Computed values

PtMgSm2O6 (space group P2_1/c, #14) by DFT (r2SCAN) => formation enthalpy -2.75 eV/atom
BaPd3Au2 (space group P6/mmm) by DFT (r2SCAN) => formation enthalpy -0.53 eV/atom
Sc2SbTe (space group P6_3/mmc, #194) by DFT (r2SCAN) => formation enthalpy -1.27 eV/atom
CuGaSeS (space group Cc) by DFT (r2SCAN) => formation enthalpy -0.64 eV/atom
KLuZnTe3 (space group Cmcm) by r2SCAN+rVV10 => formation enthalpy -1.22 eV/atom
Zn8Se7S (space group F-43m) by hybrid DFT (HSE06) => formation enthalpy -0.88 eV/atom
Li2C2 (space group Immm, #71) by r2SCAN+rVV10 => formation enthalpy -0.07 eV/atom [measured: formation enthalpy -59.5 kJ/mol, or -0.154 eV/atom (orthorhombic, 298.15 K)]
Pt7YSb2 (space group I4/mmm, #139) by DFT (r2SCAN) => formation enthalpy -0.64 eV/atom
CdAg6Li (space group P4/mmm, #123) by DFT (r2SCAN) => formation enthalpy -0.08 eV/atom
ScIn3S6 (space group I41/amd) by hybrid DFT (HSE06) => formation enthalpy -1.03 eV/atom
CuFeV4O12 (space group C2) by r2SCAN+U => formation enthalpy -2.08 eV/atom
thiospinel Pt2CuS4 by DFT (r2SCAN) => formation enthalpy -0.40 eV/atom
InRhSm4 (space group F-43m, #216) by DFT (r2SCAN) => formation enthalpy -0.59 eV/atom
La3TeS2 (space group P-3m1, #164) by r2SCAN+rVV10 => formation enthalpy -2.24 eV/atom
ZnCd2CaSe4 (space group I-4, #82) by r2SCAN+rVV10 => formation enthalpy -1.03 eV/atom
pyrochlore Sn2Nd2O7 by DFT (r2SCAN) => formation enthalpy -2.79 eV/atom [measured: formation enthalpy -3061 kJ/mol (drop solution calorimetry with the oxides' enthalpies)]